* Gd₄Au₂O₉ (space group Pbcn), compare: elements: PBEsol GGA-PBEsol atomic volume 13.50 A^3/atom, E_form at the PBEsol level -2.476 eV per atom, largest atomic magnetic moment calculated with the PBEsol functional 6.78 μB [measured: volume 14.50 Å³/atom (diffraction)]